DFT results

Te4 V5 (space group I4/m, no. 87), +2.25% shear strain between [001] and [110] | optB88-vdW | DOS near EF (about ±0.2 eV) 0.660 states/eV per atom | electron spin polarization in an energy window around EF -10.22 % | max. atomic spin moment ms 0.163 μ_B
Hf2Zr2Se7Te (space group Pm), -0.75% uniaxial strain along [100] | BEEF-vdW | elastic strain energy 0.466 meV per atom | σ (uniaxial, tension positive) -0.670 GPa
Cu3 Mg1 Ni3 Sc5 (space group Imm2, no. 44) | HSE12s | calculated energy gap 0.00 eV
lanthanum iron oxide (space group R-3c, no. 167), spins parallel | HSE12s | max. atomic spin moment ms 4.334 μ_B; vs measured: LaFeO3 (Pnma): ordered moment = 4.65 μB (for Fe, 43 K, neutron powder diffraction)
scheelite-type PbWO4 (space group I41/a), -0.5% uniaxial strain along [001] | PBEsol | hole conductivity effective mass (directional harmonic mean) 1.381 m_0 | elastic strain energy 0.152 meV per atom | σ (uniaxial, tension positive) -0.331 GPa
Al4 Ga2 In1 N7 (space group R3m, no. 160) | r2SCAN-L | conduction-band effective mass 0.30 m_0
Mg1 S2 Zr1 (space group P63/mmc, no. 194), on the lattice of MgZrSe2 | SOGGA11 | shear modulus (VRH average) 40.01 GPa | aggregate Young's modulus Y (VRH) 95.89 GPa | second-order elastic constant C11 106.2 GPa | second-order elastic constant C12 19.28 GPa | second-order elastic constant C13 24.99 GPa
B2 TiAu (space group Pm-3m, no. 221), at 7.5 GPa | PBEsol | DOS near EF (about ±0.2 eV) 1.513 states/eV per atom | average Fermi velocity 2.866 10⁵ m/s | electron spin polarization in an energy window around EF 16.67 % | max. atomic spin moment ms 0.313 μ_B; vs measured: TiAu (orthorhombic Pmma) at ambient pressure: ordered moment = 0.15 μB (for Ti, neutron diffraction)
iridium(VI) oxide (space group R-3c, no. 167), +1% biaxial strain in the (11-20) plane | LDA | DOS near EF (about ±0.2 eV) 0.502 states/eV per atom
I6 K1 La1 Li2 (space group R3, no. 146) | HSE06 | formation energy per atom -1.60 eV atom⁻¹
Au1 Cu1 Pd6 (space group P4/mmm, no. 123), -2.4% uniaxial strain along [001] | LDA (remark: doubtful) | DOS near EF (about ±0.2 eV) 1.056 states/eV per atom
α-N (space group Pa-3) | rev-vdW-DF2 (remark: doubtful: two programs disagree under rev-vdW-DF2) | cell volume per atom 21.4 A^3/atom
Cu2 Fe2 Ni2 Pt1 (space group C2/m, no. 12) | TM | magnetization M 1.02 μB per atom
RuCuAl (space group Imma) | r2SCAN | DOS near EF (about ±0.2 eV) 0.530 states/eV per atom | electron spin polarization in an energy window around EF -27.92 % | max. atomic spin moment ms 0.995 μ_B
As2 Ga2 In1 P1 (space group P3m1, no. 156) | PBEsol+D3 (remark: doubtful: it includes the strain energy of another functional's geometry) | formation energy per atom -0.27 eV atom⁻¹
Zr6IrSb2 (space group P-62m), -1.2% biaxial strain in the (0001) plane | r2SCAN | DOS near EF (about ±0.2 eV) 0.757 states/eV per atom | elastic strain energy 4.667 meV per atom | average in-plane stress (tensile positive) -2.731 GPa